formula; symmetry; system; theory; V/N [Å³/atom]; lab value
Tl2CdGeTe4; I-42m; -; PET-MAD-S 1.6 (machine-learned potential); 32.8; volume 31.08 Å³/atom (175 K, diffraction)
TiTa2NbO8; Immm; +2% uniaxial strain along [100]; DFT (r2SCAN); 11.6; -
body-centered cubic Nb; -; -; CHGNet 0.3.0 (machine-learned potential); 18.5; volume 18.56 Å³/atom (diffraction)
layered hexagonal AlN; P6_3/mmc; -; PET-MAD-S 1.6+D3(BJ) (machine-learned potential); 9.7; AlN (P63mc): volume 10.43 Å³/atom (diffraction)